{"formula": "Pb2ZrTiO6 (lead zirconium titanium oxide)", "sg": "P4/mmm", "xc": "GW (G₀W₀@PBE)", "theoretical band gap [eV]": 2.55}
{"formula": "Hf3Zr4C2N5", "sg": "I4mm", "case": "+1.6% biaxial strain in the (001) plane", "xc": "DFT-PBEsol", "strain normal to the (001) plane [%]": -0.631}
{"formula": "ScTaO4", "sg": "Cmmm", "case": "-3% biaxial strain in the (100) plane", "xc": "GW (G₀W₀@PBE)", "theoretical smallest direct gap [eV]": 4.120}
{"formula": "TiHfSrBaO6", "sg": "Pmmm", "case": "under uniaxial strain of +0.75% in the [001] direction", "xc": "DFT-PBE", "longest distance from Ti to its first shell of neighbours [Å]": 2.051, "mean transverse strain [%]": -0.180}
{"formula": "hexagonal NiSe", "sg": "P6_3/mmc", "case": "external pressure of 7.5 GPa", "xc": "DFT-PBEsol", "remark": "without LO-TO splitting", "highest zone-center phonon [cm⁻¹]": 263}
{"formula": "KBiZr2O6 (potassium bismuth zirconium oxide)", "sg": "Pmm2", "xc": "DFT-r2SCAN", "remark": "doubtful: it includes the strain energy of another functional's geometry", "formation energy [eV per atom]": -2.87}
{"formula": "YGaN2 (yttrium gallium nitride)", "sg": "P-4m2", "case": "keeping the InGaN2 lattice", "xc": "DFT (LDA)", "theoretical smallest direct gap [eV]": 1.636}
{"formula": "Ge5Si9", "sg": "R3m", "xc": "PET-MAD-S 1.6 (machine-learned potential)", "elastic constant C44 [GPa]": 44.86, "Poisson's ratio (Hill average)": 0.243, "Vickers hardness (empirical estimate) [GPa]": 7.590, "longitudinal speed of sound in a polycrystal [km/s]": 6.527, "transverse speed of sound in a polycrystal [km/s]": 3.804, "elastic Debye temperature [K]": 455.1}
{"formula": "YTaO4 (yttrium tantalum oxide)", "sg": "P-4m2", "xc": "DFT-r2SCAN", "formation energy [eV per atom]": -3.33, "measured": "YTaO4 (M' monoclinic, P2/c): formation enthalpy -2067 kJ/mol (powder, 298 K, oxide melt solution calorimetry with literature oxide enthalpies)"}
{"formula": "HfSiO4", "sg": "F-43m", "case": "-2.25% isotropic strain within the (001) plane", "xc": "GW (G₀W₀@PBE)", "theoretical smallest direct gap [eV]": 6.899}
{"formula": "TiNaNBr", "sg": "R3m", "xc": "DFT-PBE", "mean Fermi velocity [10⁵ m/s]": 1.667, "largest spin moment on one atom [μB]": 0.821}
{"formula": "Mo2Se3Te", "sg": "Imm2", "case": "+3% biaxial strain in (010), no Poisson relaxation", "xc": "r²SCAN+rVV10", "theoretical band gap [eV]": 0.39, "measured": "Mo2Se3Te (alloy, P63/mmc): optical gap 1.42 eV (1 layer, photoluminescence peak)"}
{"formula": "Sc2O2Se", "sg": "I4/mmm", "xc": "PBE0", "theoretical band gap [eV]": 2.62}
{"formula": "WMoTe4 (tungsten molybdenum telluride)", "case": "freestanding sheet, uniaxial strain of +6% parallel to the shortest primitive vector", "xc": "DFT-PBE", "remark": "doubtful", "energy relative to the unstrained cell [meV/atom]": 27.01}
{"formula": "TiAs", "sg": "P63/mmc", "case": "-1% uniaxial strain along [1-100]", "xc": "DFT (LDA)", "density of states within about 0.2 eV of the Fermi level [states/eV per atom]": 0.402, "energy relative to the unstrained cell [meV/atom]": 0.779, "uniaxial stress, positive in tension [GPa]": -1.567}
{"formula": "Hf3ZrO8 (hafnium zirconium oxide)", "sg": "P-42m", "case": "+1% isotropic strain within the (001) plane", "xc": "DFT-PBE", "remark": "doubtful", "hole mass (harmonic mean over directions) [m_e]": 1.406}